[rVV10] tetradymite-type Sb2SeTe2 (R-3m), at 4 GPa (remark: without LO-TO splitting): top zone-centre optical mode = 178 1/cm; vs observed: Sb2SeTe2 (rhombohedral tetradymite-type, R-3m) at ambient pressure: highest zone-centre phonon 168 cm⁻¹ (300 K, polarised micro-Raman)
[PBEsol] rhombohedral TiNb5N6 (R32) (remark: without LO-TO splitting): top zone-centre optical mode = 628 1/cm
[PET-OMat-S (machine-learned potential)] rhombohedral CaY2GeO6 (R-3) (remark: without LO-TO splitting): top zone-centre optical mode = 634 1/cm
[r²SCAN] orthorhombic CsKAuAs (Ama2) (remark: without LO-TO splitting): top zone-centre optical mode = 205 1/cm